Measurements on NaCl (cubic, Fm-3m) at ambient pressure find a band gap of 8.8 eV. When sodium chloride (NaCl) (under 4 GPa) is calculated with HSE06@PBE, the calculated Eg^dir is 7.027 eV.

When orthorhombic Ge₂N₂O [Imm2] is calculated with HSE06@PBE, the calculated Eg^dir is 4.505 eV.

We ran HSE06 on Ga2Al2SbPAs2 [Aem2] (-4.5% biaxial strain in the (010) plane, other dimensions held) and found that its calculated Eg^dir is 1.076 eV.

In experiments on unstrained SiO2 (P42/mnm), the optical gap is 8.75 eV (single crystal, 290 K, optical absorption threshold). We ran GGA-PBEsol on low quartz (silica) (+2.4% biaxial (0001) strain at constant perpendicular cell length) and found that its calculated Eg^dir is 5.905 eV.

When rhombohedral lead zirconate [R3m] is calculated with GW (G0W0 from PBE), the calculated Eg^dir is 3.793 eV.

We ran r²SCAN on orthorhombic ordered Mg₀.₂₅Cd₀.₅Zn₀.₂₅Se [Amm2] (-2.4% uniaxial deformation along [100]) and found that its calculated Eg^dir is 1.522 eV.

As measured, unstrained InS (β, orthorhombic) has a smallest direct gap of 2.58 eV. We ran LDA on hexagonal indium monosulfide (InS) [P6̄m2] (cell parameters taken from InSe) (remark: doubtful: the gap is so narrow that the bands may be crossed or inverted) and found that its calculated Eg^dir is 0.137 eV.

When an atomically thin sheet of arsenic triselenide (As₂Se₃) (uniaxially strained by +1.2% along a shortest lattice vector) is calculated with LDA, the calculated Eg^dir is 0.802 eV.

When Pb2TiSnO6 [Pmm2] (-1.5% biaxial strain in the (100) plane) is calculated with r²SCAN, the calculated Eg^dir is 2.481 eV.

In experiments on BN (hexagonal (layered), P63/mmc), the smallest direct gap is 6.42 eV (film, 300 K, photocurrent excitation spectroscopy). We ran GGA-PBEsol on BN [F-43m] (at 1.5 GPa) and found that its calculated Eg^dir is 8.808 eV.

We ran vdW-DF-cx on MgCdSnGeO6 [R3] (+1.5% biaxial strain in the (0001) plane) and found that its calculated Eg^dir is 1.155 eV.

When an atomically thin sheet of BaBi₂Te₄ (cell parameters taken from PbBi₂Te₄) is calculated with HSE03, the calculated Eg^dir is 1.868 eV.

When monoclinic HfSSe [C2/m] is calculated with rev-vdW-DF2, the calculated Eg^dir is 0.608 eV.

As measured, GeS (Pnma) has a smallest direct gap of 1.59 eV (single crystal, 295 K, photoreflectance). When α-germanium monosulfide is calculated with LDA, the calculated Eg^dir is 1.072 eV.

When Cs2Rb2Cl3Br [P4mm] (-0.8% biaxial strain in the (100) plane) is calculated with GGA-PBE, the calculated Eg^dir is 4.629 eV.

When an atomically thin sheet of ordered W₀.₅Mo₀.₅O₃ is calculated with LDA, the calculated Eg^dir is 1.961 eV.

In experiments on KBr (Fm-3m), the band gap is 7.5 eV (NaCl structure, approximate value). When NaCl-type potassium bromide is calculated with PBE0, the calculated Eg^dir is 6.276 eV.

We ran GW (G0W0 from PBE) on Li5PS4Cl2 [Amm2] and found that its calculated Eg^dir is 4.752 eV.

When trigonal ordered MoS₁.₅Se₀.₅ [P3m1] (+3.6% uniaxial deformation along [112̄0]) is calculated with PBE0@PBE, the calculated Eg^dir is 2.437 eV.

Measurements on Ga0.5In0.5P (alloy, F-43m) at ambient pressure find a band gap of 1.9 eV (298 K, direct, random alloy (disordered Ga/In)). We ran GW (G0W0 from PBE) on InGaP2 [P3m1] (at 6 GPa) and found that its calculated Eg^dir is 1.762 eV.

Experiment gives unstrained BaZrO3 (cubic perovskite, Pm-3m) a smallest direct gap of 5.3 eV (Γ-Γ). When BaZrO3 [P4mm] (on the lattice of PbZrO3) is calculated with rVV10, the calculated Eg^dir is 3.387 eV.

We ran HSEsol on rhombohedral Ag₃CuBr₄ [R3̄m] (cell parameters taken from Ag₃CuCl₄) and found that its calculated Eg^dir is 1.699 eV.

When GaP0.5As0.5 (alloy, F-43m) is measured, the smallest direct gap is 2.04 eV (polycrystal, 1e+17 carriers per cm³, 300 K, electroreflectance). We ran r²SCAN+D3(BJ) on CuAu-ordered GaP₀.₅As₀.₅ and found that its calculated Eg^dir is 1.645 eV.

When ScSi2TaO8 [I-4m2] (+1% uniaxial strain along [001]) is calculated with HSE06, the calculated Eg^dir is 5.460 eV.

We ran HSE06 on trigonal ordered AlP₀.₅As₀.₅ [P3m1] and found that its calculated Eg^dir is 2.640 eV.

Experimentally, unstrained Li2GeO3 (Cmc21) has an optical gap of 6.0 eV. When orthorhombic lithium metagermanate (Li₂GeO₃) [Cmc2₁] (+0.5% isotropic strain within the (010) plane) is calculated with HSE06@PBE, the calculated Eg^dir is 5.404 eV.

When Zn2AsI [R3m] (at 2 GPa) is calculated with LDA, the calculated Eg^dir is 0.437 eV.

When InGaO3 (C2/m) is measured, the band gap is 3.3 eV (β-Ga2O3 type, approximate). When monoclinic InGaO₃ [C2/m] is calculated with HSE06+D3(BJ)-ATM, the calculated Eg^dir is 3.170 eV.

Experimentally, unstrained SnS2 (P-3m1) has a smallest direct gap of 2.88 eV (optical measurement). When 1T-tin disulfide (+0.5% isotropic strain within the (0001) plane) is calculated with HSE06@PBE, the calculated Eg^dir is 2.402 eV.

Experiment gives MgF2 (P42/mnm) a band gap of 12.4 eV (reflectance). When fluorite-type magnesium fluoride is calculated with PBE+D4 (remark: doubtful: the cell isn't fully relaxed), the calculated Eg^dir is 6.724 eV.

When unstrained HfO2 (monoclinic, P21/c) is measured, the smallest direct gap is 5.61 eV (powder, 300 K, diffuse reflectance). When monoclinic hafnium oxide (-2% uniaxial deformation along [001]) is calculated with HSE06@PBE, the calculated Eg^dir is 6.088 eV.

We ran GGA-PBE on rhombohedral Ca₃ZnO₄ [R3̄m] and found that its calculated Eg^dir is 3.086 eV.